cubic AuTl3 (space group Pm-3n) by r2SCAN+SOC => volume 26.4 A^3/atom
15R-ZnS (space group R3m) by PBEsol => volume 19.2 A^3/atom; vs measured: volume 19.85 Å³/atom (15-layer polytype, diffraction)
trigonal MgZn2O3 (space group P3m1), +3% biaxial strain parallel to (0001) by PBE => volume 12.6 A^3/atom
cubic ordered GaSb0.75As0.25 (space group P-43m), -1% [001] uniaxial strain by PBEsol => volume 27.0 A^3/atom
hcp Hf by LAK => volume 23.4 A^3/atom; vs measured: volume 22.38 Å³/atom (diffraction)
rhombohedral Ti2Ge (space group R-3m) by PET-MAD-S 1.6 (machine-learned potential) => volume 18.1 A^3/atom
trigonal ordered Sn0.4375Ge0.125Si0.4375 (space group P3m1) by GFN1-xTB (tight binding) => volume 26.9 A^3/atom
rhombohedral Sn4P3 (space group R-3m), -0.75% [11-20] uniaxial strain by PBE => volume 23.8 A^3/atom
hexagonal SnMoS2Se2 (space group P-6m2) by LDA => volume 20.0 A^3/atom
tetragonal Mg4MnO5 (space group I4/mmm), +2% biaxial strain parallel to (001) by rigid-ion Morse (force field) => volume 10.1 A^3/atom
monoclinic Cd3Hg3SeTe5 (space group Cm), +2% [100] uniaxial strain by Stillinger-Weber (force field) => volume 33.1 A^3/atom
tetragonal Ge5C (space group I-4m2) by GFN1-xTB (tight binding) => volume 20.2 A^3/atom